Computed values

1. CI2Se4 [Pna21]: HSE06+D3 atomic volume 31.9 Å3/atom
2. cubic Pt2Li [Fd-3m]: LDA ΔEf -0.37 eV per atom
3. tetragonal VCa2O4 [I4/mmm]: PBEsol net magnetic moment μ 0.11 μ_B/atom
4. BaHfBi2O8 [C2/m]: mBEEF atomic volume 16.3 Å3/atom
5. tetragonal Ca2B2SiO7 [P-42_1m], under uniaxial strain of +1% in the [100] direction: vdW-DF3-opt2 calculated direct gap Eg,dir 5.915 eV
6. cubic Os3Ge [Pm-3m]: PBEsol+SOC calculated E_gap 0.00 eV
7. Fe2Pd [P-3m1]: HSE12 calculated E_gap 0.00 eV
8. cubic Rh12V3Ti [Im-3m]: PET-MAD-S 1.6 (machine-learned potential) shear modulus (VRH average) 135.9 GPa, Hill-averaged Young's modulus 341.4 GPa, stiffness matrix element C11 359.5 GPa, stiffness matrix element C12 169.7 GPa, stiffness matrix element C44 172.9 GPa, Poisson's ratio (Hill) 0.256
9. cubic AlHf7N2 [Fm-3m]: PBEsol lowest ω_opt(Γ) (< 0 if imaginary) 51.80 1/cm
10. tetragonal MoTiNb2 [P4/mmm], [001] axis strained by +1%, remaining dimensions unchanged: v2-sregTM electronic density of states near the Fermi level (within about 0.2 eV) 1.336 states/eV per atom, mean Fermi velocity ⟨vF⟩ 3.799 10⁵ m/s
11. monoclinic SnGe3Se3Te [Pm]: rev-vdW-DF2 directionally averaged hole effective mass (harmonic mean) 0.344 m0, shear modulus (VRH average) 18.68 GPa, Hill-averaged Young's modulus 45.87 GPa, Poisson's ratio (Hill) 0.228
12. trigonal MnBaO2 [P3_121]: HSE06 ΔEf -2.32 eV per atom
13. cubic SnGd3N [Pm-3m]: PBEsol calculated density 9.118 g cm⁻³, nearest-neighbor distance averaged over all atoms 2.595 angstrom, unit-cell parameter a 4.793 angstrom, average distance from the N site to its 6 nearest neighbors 2.396 angstrom
14. trigonal Re2NbS3Se3 [P3m1]: rev-vdW-DF2 ΔEf -0.51 eV per atom
15. tetragonal Ru8Si [I4/mmm], under uniaxial strain of -1.2% in the [110] direction: r²SCAN electronic density of states near the Fermi level (within about 0.2 eV) 0.879 states/eV per atom, ΔE vs. the undeformed cell 1.905 meV atom⁻¹, applied uniaxial stress (σ > 0 for tension) -3.824 GPa
16. orthorhombic Pt2Ta2GeSi [Pmc2_1], in the Ta2Ni2GeSi lattice: HSE06 calculated E_gap 0.00 eV
17. ZrRhAgSn [F-43m]: MACE-MPA-0 (machine-learned potential) ΔEf -0.42 eV per atom
18. orthorhombic Mo2VRuN2 [Amm2]: PBEsol calculated E_gap 0.00 eV
19. tetragonal Ni9PtFe2 [P4/mmm]: SCAN+rVV10 net magnetic moment μ 1.08 μ_B/atom
20. tetragonal Nb5Ba2O9 [P4/mmm], +1% isotropic strain within the (001) plane: r²SCAN electronic density of states near the Fermi level (within about 0.4 eV) 0.178 states/eV per atom, ΔE vs. the undeformed cell 3.561 meV atom⁻¹, mean in-plane normal stress in the tension-positive convention 4.191 GPa
21. monoclinic TiPbP2O8 [C2/m]: PBEsol+U (remark: doubtful) CBM effective mass 2.09 m0
22. PdSn [P21/m]: PBEsol calculated E_gap 0.00 eV; vs experiment: PdSn (B31, Pnma): band gap 0 eV (a metal, no gap)
23. L10 CoPt [P4/mmm]: OFR2 electronic density of states near the Fermi level (within about 0.2 eV) 0.918 states/eV per atom, mean Fermi velocity ⟨vF⟩ 4.244 10⁵ m/s, spin polarization near the Fermi level -57.96 %, largest on-site spin moment 1.932 μ_B; vs experiment: ordered moment 1.7 μB (for Co, on a powder)
24. monoclinic C4H6N6S3 [C2/c]: HSE06+D3(BJ) (remark: doubtful: it includes the strain energy of another functional's geometry) ΔEf 0.02 eV per atom
25. hexagonal AuMgP [P6_3/mmc], under 12 GPa pressure: r²SCAN unit-cell parameter a 4.088 angstrom, lattice constant c 6.689 angstrom, calculated density 8.656 g cm⁻³, nearest-neighbor distance averaged over all atoms 2.537 angstrom, d_min(Au–first shell) 2.360 angstrom, longest Au bond length in the first coordination shell 2.360 angstrom
26. Cd2Al2Se3Te2 [P-3m1], +1.5% biaxial strain in the (0001) plane: r2SCAN+D4 calculated E_gap 1.45 eV
27. monoclinic MgCa5Te5S [Cm], +1.5% biaxial strain parallel to (100), zero out-of-plane strain: r²SCAN calculated E_gap 2.06 eV
28. YCo2NiGa4 [R-3m], -1.5% uniaxial strain along [0001], other dimensions held: r²SCAN nearest-neighbor distance averaged over all atoms 2.478 angstrom, d_min(Y–first shell) 2.918 angstrom, longest Y bond length in the first coordination shell 2.918 angstrom
29. trigonal InLi6Ba2 [P-3m1], under uniaxial strain of -3% in the [0001] direction: HISS (remark: doubtful: the k-mesh, or the interpolation on it, may be too coarse) electronic density of states near the Fermi level (within about 0.2 eV) 0.527 states/eV per atom, ΔE vs. the undeformed cell 0.736 meV atom⁻¹, applied uniaxial stress (σ > 0 for tension) -0.094 GPa
30. rhombohedral GaPt [R-3m]: r2SCAN-L (remark: doubtful: it includes the strain energy of another functional's geometry) ΔEf -0.51 eV per atom; vs experiment: GaPt (P213): formation enthalpy -114.6 kJ/mol, or -0.5939 eV/atom (298 K, direct synthesis calorimetry)
31. CdPd5AlGa [I4mm]: PET-OMat-S (machine-learned potential) stiffness matrix element C44 60.98 GPa, Poisson's ratio (Hill) 0.346, longitudinal wave speed cL in a polycrystal 4.425 km/s, polycrystalline transverse sound velocity 2.148 km/s, Debye temperature from elastic wave velocities 287.9 K
32. tetragonal Ga4Ni5Mn [P4/mmm]: WC electronic density of states near the Fermi level (within about 0.2 eV) 0.528 states/eV per atom, spin polarization near the Fermi level -11.00 %, largest on-site spin moment 3.619 μ_B